DFT results

[r2SCAN] ZrBa₆Se₆S₂ (space group I4/mmm): ΔEf = -2.23 eV/atom
[HSE06] Mo₃NbTa (space group I4mm): volume = 16.3 Å^3/atom
[HSE06] InAsSnS (space group R3m), on the lattice of InSbSnS: calculated band gap Eg = 0.00 eV
[SevenNet-0 (machine-learned potential)] Cd₂ZnPd₆V₃ (space group Cmmm) (remark: doubtful: it relaxed to a cell whose proportions differ from the given one's by over 8%): ΔEf = -0.30 eV/atom
[MS0] magnesium niobate (space group C2/m) (remark: doubtful: it includes the strain energy of another functional's geometry): ΔEf = -2.90 eV/atom [measured: MgNb2O6 (Pbcn): formation enthalpy -2576 kJ/mol (powder, DSC heat of reaction of MgO with Nb2O5)]
[PBEsol+DMFT] chromium disulfide (space group Pa3̄): largest local d moment surviving at long times in the paramagnet = 2.698 Bohr magnetons, maximum equal-time d-shell moment = 3.052 Bohr magnetons
[LDA] monoclinic silver carbonate: volume = 11.6 Å^3/atom [measured: volume 12.57 Å³/atom (diffraction)]
[LDA] SnTeSe (space group P1): volume = 26.7 Å^3/atom
[r2SCAN+SOC] Cu5Sn (space group C2): average DOS within approximately ±0.2 eV of the Fermi level = 0.277 states/eV per atom
[MACE-MPA-0 (machine-learned potential)] Ga₃Al₃Ni₄Mo₂ (space group I4/mmm): ΔEf = -0.35 eV/atom
[rMGGAC] YLi₂SbTe₂Se₂ (space group P2/m) (remark: doubtful): CBM effective mass = 0.37 m_0
[r2SCAN] InTiSc₂O (space group P4/mmm), on the lattice of Sc2TiAlO: net magnetization = 0.24 μ_B/atom
[HSE06] NaAg2InCl6 (space group R3): calculated band gap Eg = 3.51 eV
[AM05] HgZnSe₂ (space group Cmmm): ΔEf = -0.40 eV/atom
[HSEsol+SOC] Hf2IrRh (space group Fm-3m), on the lattice of Y2IrRh: calculated band gap Eg = 0.00 eV
[PET-OMat-S (machine-learned potential)] GaIn₂ScN₄ (space group C2/m): ΔEf = -0.32 eV/atom